HfSnS<sub>2</sub>Se<sub>2</sub> (P3m1), under biaxial strain of -1.5% in the (0001) plane by PBE+D3(BJ) => lattice constant a 3.647 Å, lattice constant c 12.09 Å, density 6.192 g/cm³, mean distance to the nearest neighbour 2.594 Å, shortest distance from Se to its first shell of neighbours 2.670 Å, longest distance from Se to its first shell of neighbours 2.674 Å
fluorite-type Al2Cu (Fm-3m), -3% biaxial strain in the (001) plane by LDA => volume 15 Å³/atom [experiment: unstrained Al2Cu (I4/mcm): volume = 14.96 Å³/atom (diffraction)]
KNaGa<sub>2</sub>O<sub>4</sub> (P-1) by r2SCAN+rVV10 => computed band gap 3.7 eV
Fe<sub>3</sub>Co<sub>2</sub>Ni (P-3m1), under biaxial strain of +1.5% in the (0001) plane by PBEsol => strain normal to the (0001) plane -0.860 %
Al<sub>2</sub>SiGeO<sub>7</sub> (Cm) by PBEsol => volume 11 Å³/atom
CrFeAs<sub>2</sub> (P-3m1) by optB88-vdW => density of states within about 0.2 eV of the Fermi level 0.589 states/eV per atom, mean Fermi velocity 3.582 10⁵ m/s, spin polarisation near the Fermi level 37.69 %, largest spin moment on one atom 2.344 μB
Al<sub>4</sub>C<sub>2</sub>Ge (R3m), at 6 GPa by PBE => change in volume -5.484 %
InCu<sub>7</sub>O<sub>4</sub> (C2/m) by PBEsol => bulk modulus 90 GPa
WMo<sub>2</sub> (P-3m1), (0001) plane strained biaxially by +3.6%, remaining dimensions unchanged by r2SCAN => lowest optical phonon at the zone centre (negative if imaginary) 161.8 cm⁻¹
GeSiO4 (P63) by PBE => hole mass (harmonic mean over directions) 2.183 m_e
LiFe6Ge3Si (R3m), -3.6% uniaxial strain along [0001] by PBEsol => magnetic moment 0.9 μB/atom
LiOH (P4/nmm), -0.8% uniaxial deformation along [110] by r2SCAN+D3(BJ) => lowest optical phonon at the zone centre (negative if imaginary) 291.2 cm⁻¹, mean electronic relative permittivity 2.247, long-wavelength refractive index (mean over directions) 1.499 [experiment: unstrained LiOH (P4/nmm): refractive index = 1.464]